DFT results

We ran r2SCAN meta-GGA on KBa3Sn3Cl13 (potassium barium tin chloride) (space group R3, #146) and found that its cell volume per atom is 33.1 A^3/atom.
We ran r2SCAN+D3 on PBr7Cl10 (space group R3, #146) and found that its cell volume per atom is 29.7 A^3/atom.
We ran r2SCAN meta-GGA on LiCo2As2 (lithium cobalt arsenide) (space group I4/mmm, #139) and found that its cell volume per atom is 14.8 A^3/atom.
We ran r2SCAN+rVV10 on PbPdTe (lead palladium telluride) (space group P213, #198) and found that its cell volume per atom is 24.6 A^3/atom.
We ran r2SCAN meta-GGA on Ra(N3)2 (space group C2/m) and found that its cell volume per atom is 18.2 A^3/atom.
We ran DFT (PBEsol) on AlV(OH)6 (space group P1, #1) and found that its cell volume per atom is 6.8 A^3/atom.
When RuCl2F (space group Immm) is calculated with r2SCAN+rVV10, the cell volume per atom is 18.9 A^3/atom.
We ran r2SCAN+D3 on CsAgBi2S4 (cesium silver bismuth sulfide) (space group Cmc21, #36) and found that its cell volume per atom is 28.0 A^3/atom.
When Rb2AuInI6 (rubidium gold indium iodide) (space group C2/m, #12) is calculated with r2SCAN+rVV10, the cell volume per atom is 40.9 A^3/atom.
We ran r2SCAN meta-GGA on InAlTeO6 (space group P42nm, #102) and found that its cell volume per atom is 10.9 A^3/atom.
We ran r2SCAN meta-GGA on Fe3W7N12 (iron tungsten nitride) (space group C2/m, #12) and found that its cell volume per atom is 10.3 A^3/atom.
Experiment gives LaSn3 (Pm-3m) a volume of 27.34 Å³/atom (diffraction). When L12 lanthanum tristannide is calculated with DFT (PBE), the cell volume per atom is 28.0 A^3/atom.